Simulation summary

crystal  symmetry  experimental value  functional  result
CrVO4  C2/m  -  r2SCAN+U  free path beyond which half of the heat is carried at 300 K by the Boltzmann equation in r2SCAN+U 35.5 nm; share of the heat-carrying phonons' scattering that is by four-phonon collisions at 300 K by the Boltzmann equation in r2SCAN+U 8.2 %
trigonal MgZrN2  P3m1, No. 156  -  r²SCAN  density 4.70 g/cm³; energy above competing phases 96 meV/atom; cohesive energy 5.76 eV/atom
filled β-Mn-type Mo3Pd2N  -  volume 13.20 Å³/atom (diffraction)  r²SCAN  volume 13.2 Å³/atom
tetragonal CaSn4Te5  I4/mmm, No. 139  -  r2SCAN+rVV10  lattice thermal conductivity in its best direction at 300 K by the Boltzmann equation in r2SCAN 1.73 W/(m K)